DFT results

* hexagonal ScAuO₂ in P6₃/mmc: PBEsol+U static k value 15
* cubic Ga₄As₃P in P4̄3m: GGA-PBEsol highest zone-center phonon frequency of the computed cell 337.0 1/cm, enthalpy of mixing ΔH_mix from the F4̄3m end members GaP and GaAs 5.759 meV/atom
* tetragonal Cs₂WO₄ in I4̄2m: GGA-PBEsol static k value 4
* orthorhombic RbCaAuS₂ in Cmme: HSE06+BSE binding energy of the lowest Q = 0 exciton 0.788 eV, lowest bright exciton energy 2.978 eV, 589 nm refractive index with excitonic contributions included 2.309
* rutile-type RuO₂, -2.25% biaxial strain in the (001) plane: PET-OMat-S (machine-learned potential) (remark: without LO-TO splitting) maximum zone-center phonon frequency (no LO-TO splitting) 739 1/cm [lab value: unstrained RuO2 (rutile, P42/mnm): highest zone-centre phonon 716 cm⁻¹ (single crystal, B2g, highest of Raman-active modes only, Raman scattering)]
* tetragonal Na₂SrSiO₄ in I4̄2m: SOGGA11 (remark: doubtful: it relaxed to a cell whose proportions differ from the given one's by over 8%) E_f -2.1 eV/atom
* hexagonal Hf₄AuN₂S in P6̄m2: GGA-PBEsol C33 346.9 GPa, C44 119.4 GPa, νH 0.281, polycrystalline longitudinal elastic wave velocity vl 4.958 km s⁻¹, speed of sound (shear waves, polycrystal) 2.736 km s⁻¹, elastic Debye temperature θD 370.2 K
* GeC in R3m: HSE calculated band gap 2.8 eV
* L12 Pt₃Sn, -2% biaxial strain in the (001) plane: rev-vdW-DF2 V/N 17 A^3/atom [lab value: unstrained Pt3Sn (Pm-3m): volume 16.00 Å³/atom (diffraction)]
* tetragonal TiPd in P4/nmm: r2SCAN+SOC N(E) within ~0.2 eV of EF 0.914 states/eV per atom
* monoclinic BiRhI₆ in C2: r2SCAN+rVV10 calculated band gap 1.2 eV
* monoclinic AlSBr in C2/m: DFT-LDA (remark: doubtful: it includes the strain energy of another functional's geometry) E_f -1.3 eV/atom
* trigonal TiV₂CN₂ in P3m1: AM05 V/N 9 A^3/atom
* cubic AuSn₂ in Fm3̄m: GGA-PBEsol V/N 25 A^3/atom [lab value: AuSn2 (Pbca): volume 23.72 Å³/atom (diffraction)]
* hexagonal KLiS in P6̄m2: GGA-PBEsol static k value 8
* tetragonal LaMnSi₃ in I4mm: GGA-PBEsol V/N 17 A^3/atom